Calculated properties

r2SCAN+rVV10 run on Rb2NaScBr6 [Fm-3m] finished: average volume per atom = 32.2 Å³/atom
HSE06 run on Cd4Te3O11(TeO3) [P-1] finished: average volume per atom = 13.6 Å³/atom [measured: volume = 13.46 Å³/atom (diffraction)]
r2SCAN run on Ti4C3Bi [R-3m] finished: average volume per atom = 13.1 Å³/atom
r2SCAN run on Zn2GeS4 [I-4] finished: average volume per atom = 20.7 Å³/atom